DFT results

| crystal | symmetry | case | method | remark | result | experimental value |
|---|---|---|---|---|---|---|
| Ba₂SrWO₆ | C2/m | +0.75% biaxial strain in the (010) plane | HSE06 hybrid DFT | - | maximum distance from O to its first-shell neighbors 1.931 Å; out-of-plane strain ε_⊥ for the (010) orientation -0.645 % | - |
| Mn2Rh5Cu | I4/mmm | - | PBEsol+DMFT | not the ground state | highest long-lived on-site d-electron moment in the paramagnetic (PM) phase 3.302 μ_B; largest equal-time local magnetic moment of any d shell 3.546 μ_B | - |
| Ta₂Mo₃ | I4/mmm | - | mBEEF | - | formation energy -0.20 eV per atom | - |
| NpIr₂Ge₂ | I4/mmm | - | HISS | - | mean density of states in a window of roughly ±0.2 eV centred on E_F 0.258 states/eV per atom; DOS spin polarization near E_F 7.85 %; maximum site-projected spin moment 3.842 μ_B | - |
| ZrFeCo₄ | F-43m | -3.6% biaxial strain in the (001) plane, other dimensions held | r2SCAN meta-GGA | - | total magnetic moment per atom 1.40 μB per atom | - |
| Ga₃Se₂S | P3m1 | at 8 GPa | rev-vdW-DF2 | - | mean atomic volume 20.3 Å³ per atom | - |
| GeSnS2Te2 | P-3m1 | - | RPA@r²SCAN | - | formation energy -0.08 eV per atom | - |
| CaIrGaSn | Cmc21 | - | SevenNet-0 (machine-learned potential) | - | mean atomic volume 21.1 Å³ per atom | - |
| C8H26Al2N4 | P-1 | at 4.5 GPa | SevenNet-0+D3(BJ) (machine-learned potential) | - | mean atomic volume 6.7 Å³ per atom | - |
| Ru₃Cu₄Co | Amm2 | - | DFT-LDA | doubtful: the cells may differ in a second way, such as a distortion that only some of them made, so their differences needn't come from the stated change | mean density of states in a window of roughly ±0.2 eV centred on E_F 1.033 states/eV per atom | - |
| K₂CdTiO₄ | I-4 | - | MACE-MPA-0 (machine-learned potential) | doubtful: it relaxed to a cell whose proportions differ from the given one's by over 8% | mean atomic volume 18.6 Å³ per atom | - |
| PbAl₂ZrO₆ | Amm2 | - | SevenNet-l3i5 (machine-learned potential) | - | G_Hill 68.77 GPa; Young's modulus (Voigt–Reuss–Hill average) 177.2 GPa; Poisson's ratio from the Hill-averaged bulk and shear moduli 0.288; longitudinal sound velocity v_l (polycrystalline) 6.011 km/s; isotropic aggregate V_S 3.277 km/s; θ_D^el 480.4 K | - |
| PdFeCo₆ | Cmmm | - | DFT (PBEsol) | - | bulk modulus K 227 GPa | - |
| PbMn₂F₆ | P-31m | - | PET-OMat-S (machine-learned potential) | - | mean atomic volume 16.2 Å³ per atom | - |
| CBr₃F₃Ge | C2/m | - | r²SCAN+rVV10 | - | hole conductivity effective mass (directional harmonic mean) 1.863 m0 | - |
| Mo₃Co₂NiSi₃ | P3m1 | - | r2SCAN meta-GGA | - | stiffness matrix element C33 310.1 GPa; stiffness matrix element C44 42.15 GPa; Poisson's ratio from the Hill-averaged bulk and shear moduli 0.410; longitudinal sound velocity v_l (polycrystalline) 5.986 km/s; isotropic aggregate V_S 2.342 km/s; θ_D^el 326.9 K | - |
| La2NiS4 | Fmmm | - | r²SCAN+rVV10 | - | maximum site-projected spin moment 1.078 μ_B | - |
| ilmenite NiTiO₃ | - | - | r2SCAN meta-GGA | - | mean atomic volume 10.0 Å³ per atom | volume 10.11 Å³/atom (diffraction) |
| MoS₂ | P-6m2 | - | rev-vdW-DF2 | - | mean atomic volume 18.5 Å³ per atom | MoS2 (R3m): volume 17.68 Å³/atom (diffraction) |
| NbMo₃Se₆Te₂ | P3m1 | +1.6% biaxial strain in the (0001) plane | r²SCAN+D3(BJ) | - | cell length a 3.453 Å; cell length c 26.21 Å; density ρ 6.811 g/cc; average nearest-neighbor distance ⟨d_NN⟩ 2.591 Å; minimum distance from Mo to its nearest neighbors 2.546 Å; maximum distance from Mo to its first-shell neighbors 2.715 Å | - |
| WO₃ | Pbcn | -3% biaxial strain in the (001) plane, other dimensions held | HSEsol | - | electron effective mass m* 0.40 m0 | unstrained WO3 (P21/c): electron mass 0.9 m_e (298 K, approximate value) |
| 15R-ZnS | R3m | - | MS1 | - | calculated band gap 2.77 eV | ZnS (phase not stated): band gap 3.54 eV (298 K) |
| BaAlBr₆ | Fm-3m | - | r2SCAN meta-GGA | - | mean atomic volume 45.3 Å³ per atom | - |
| Ti₂ZnGa | P4/mmm | - | TM | - | mean density of states in a window of roughly ±0.2 eV centred on E_F 0.892 states/eV per atom; avg. Fermi velocity v_F 2.568 10⁵ m/s | - |
| FeTe | Fm-3m | on the lattice of GaTe | WC | - | total magnetic moment per atom 1.65 μB per atom | - |
| InGaAl₂Sb₄ | P222 | - | r2SCAN meta-GGA | - | cell length a 3.185 Å; b-axis length 7.808 Å; cell length c 7.892 Å; density ρ 6.138 g/cc; average nearest-neighbor distance ⟨d_NN⟩ 2.833 Å; minimum distance from Al to its nearest neighbors 2.776 Å | - |
| Al3P2As | P3m1 | at 4 GPa | r²SCAN+D3(BJ) | - | calculated band gap 1.59 eV | - |
| Mg₃Cd₂ZnSe₆ | P3m1 | - | DFT (PBEsol) | - | calculated min. direct gap 1.055 eV | - |
| PtCo3Ga4 | R3 | spins ferromagnetic | RPA@PBEsol | doubtful: it includes the strain energy of another functional's geometry | formation energy -0.31 eV per atom | - |
| VCo | Pm-3m | +3% uniaxial strain along [111] | PBEsol+DMFT | - | highest long-lived on-site d-electron moment in the paramagnetic (PM) phase 0.752 μ_B; largest equal-time local magnetic moment of any d shell 1.968 μ_B; quasiparticle mass enhancement 2.076 | - |
| MgTaIr₂ | Fm-3m | - | DFT-LDA | - | formation energy -0.51 eV per atom | - |
| Fe3N8 | R-3m | spins 120° order | HSE06 hybrid DFT | - | maximum site-projected spin moment 0.970 μ_B; energy difference E − E(ferromagnetic start) 51.62 meV per Fe atom | - |